First-principles data

* Ca₃TiO₅ (P2₁/c), spin-unpolarized: DFT-r2SCAN density 3.45 g/cm³, cohesive energy 6.09 eV/atom
* As₂TeSe₂ (P2₁/c): r2SCAN+D4 formation energy -0.10 eV/atom
* CaCO₃·5H₂O (Cc): r2SCAN+rVV10 density 1.78 g/cm³, energy above competing phases 29 meV/atom, cohesive energy 4.20 eV/atom
* V₂NiH₆ (C2/m): DFT-r2SCAN largest atomic moment 1.26 μB, magnetisation 0.00 T, size of the spin polarisation at Fermi level 0.00 %, lead of parallel spins over the best other order -145 meV per magnetic atom
* Nb₃V₂Te₄ (C2/m), double counting: fixed, bands: r2scan, kelvin: 600: r2SCAN+DMFT at 600 K with a fixed double counting, paramagnetic paramagnet's gap by DMFT 0.0 eV
* Cs₃Sb₂Br₉ (P3̄m1), gap: HSE06, wavelength: 589, thickness: 500: HSE06 (with r2SCAN's spin-orbit coupling added) theoretical band gap with spin-orbit coupling 2.32 eV, theoretical excess of the least direct gap over the band gap with spin-orbit coupling 0.06 eV [expt.: optical gap = 2.52 eV (powder, absorption edge)]
* Pt2TiGe (Pmm2): DFT-r2SCAN volume 16.6 Å³/atom
* CdCN2 (R-3m): DFT-r2SCAN density 4.79 g/cm³, energy above competing phases -13 meV/atom, cohesive energy 4.59 eV/atom
* IrO₂ (P3̄m1): r2SCAN+rVV10 volume 11.4 Å³/atom [expt.: IrO2 (P42/mnm): volume = 10.68 Å³/atom (diffraction)]
* Fe₃AlIr₂O₉ (P6₃/mcm): DFT-r2SCAN density 7.56 g/cm³, energy above competing phases 177 meV/atom, cohesive energy 5.33 eV/atom
* GdIrO₃ (Pnma): DFT-r2SCAN (remark: the magnetic order is undecided) largest atomic moment 6.83 μB, magnetisation 0.00 T, lead of parallel spins over the best other order -1 meV per magnetic atom
* SrCuCrF6 (P-1): r2SCAN+U density 3.94 g/cm³, energy above competing phases 102 meV/atom